* 1T-hafnium disulfide (P-3m1), +1.6% (0001) biaxial strain: PBE+D3(BJ) lowest optical phonon at the zone centre (negative if imaginary) 148.2 cm⁻¹, mean electronic relative permittivity 8.608, long-wavelength refractive index (mean over directions) 2.934 [measured: unstrained HfS2 (P-3m1): electronic permittivity = 6.2 (in the basal plane, infrared reflectivity), refractive index = 2.49]
* VSTe (P3m1), on the lattice of HfSTe: rVV10 net magnetic moment 0.40 μB per atom
* ordered In1.5Ga0.5O3 (R3), +1.6% (10-10) biaxial strain: HSE06@PBE calculated band gap 2.76 eV
* W2SeTe3 (P3m1), -4.5% uniaxial strain along [1-100]: PBE calculated band gap 0.69 eV
* GeSc4Te7 (P-3m1): HSE06 calculated band gap 1.13 eV
* Ho3Co11B4 (P6/mmm): PBE volume 11.8 Å³ per atom
* ordered MnS0.5Te0.5 (Pm), +0.75% uniaxial deformation along [100]: PBEsol (remark: doubtful) lattice constant a 6.486 Å
* BiFeTe3 (Pm-3m): WC density of states within about 0.2 eV of the Fermi level 1.044 states/eV per atom, spin polarisation near the Fermi level -29.65 %, largest spin moment on one atom 2.324 μB
* Cr3FeO6 (R3), -1% (0001) biaxial strain: PBEsol net magnetic moment 0.20 μB per atom
* WGeSi (Cm): LDA density of states within about 0.2 eV of the Fermi level 0.201 states/eV per atom
* ordered Ga0.5Al0.5P (R3m), sheared by +2.4% between the [0001] and [1-100] axes: PET-OMat-S (machine-learned potential) (remark: without LO-TO splitting) highest zone-center phonon frequency 441 cm⁻¹
* ordered Hf0.5Zr0.5Se2 (Pc): HSE03 calculated band gap 0.79 eV
* Pt3IrAl4 (R3), +1% uniaxial deformation along [0001]: PBEsol volume 14.4 Å³ per atom
* CrCoF2Cl2 (Cmmm): rSCAN net magnetic moment 0.17 μB per atom
* PbAl2HfO6 (P4/mmm): PBEsol formation energy -2.59 eV per atom
* GaAlSb2 (P3m1): PBEsol lowest optical phonon at the zone centre (negative if imaginary) 41.37 cm⁻¹
* ordered W0.5Mo0.5Te2 (P2_1/m): PBE+D3(BJ) shortest distance from Mo to its first shell of neighbours 2.702 Å, longest distance from Mo to its first shell of neighbours 2.872 Å
* CaMg2Sb2 (P-3m1), -0.75% (0001) biaxial strain: HSE06@PBE calculated smallest direct gap 2.158 eV
* ordered Al0.5Ga0.5N (P3m1), -1% uniaxial deformation along [1-100]: optB86b-vdW hole mass (harmonic mean over directions) 0.606 m_e, energy relative to the unstrained cell 1.072 meV/atom, uniaxial stress, positive in tension -3.015 GPa
* lanthanum silver oxysulfide (P3m1), -1.6% (0001) biaxial strain: PBE volume 21.8 Å³ per atom [measured: unstrained LaAgOS (P4/nmm): volume = 18.53 Å³/atom (diffraction)]
* MgGeN2 (P3m1): PBEsol lattice constant a 3.209 Å, lattice constant c 5.369 Å, density 4.333 g/cm³, mean distance to the nearest neighbour 1.875 Å, shortest distance from Ge to its first shell of neighbours 1.758 Å, longest distance from Ge to its first shell of neighbours 1.758 Å [measured: MgGeN2 (Pna21): density = 4.41 g/cm³ (X-ray density, X-ray powder diffraction)]
* BaBiO2Cl (Cmcm): r²SCAN calculated smallest direct gap 3.760 eV [measured: band gap = 3.71 eV (powder, UV-vis diffuse reflectance)]
* Y3AlO6 (R3), -1.2% uniaxial deformation along [11-20]: PBEsol (remark: doubtful) hole mass (harmonic mean over directions) 2.141 m_e
* Ni2AgSn (Fm-3m): PBEsol density of states within about 0.2 eV of the Fermi level 0.595 states/eV per atom, mean Fermi velocity 5.927 10⁵ m/s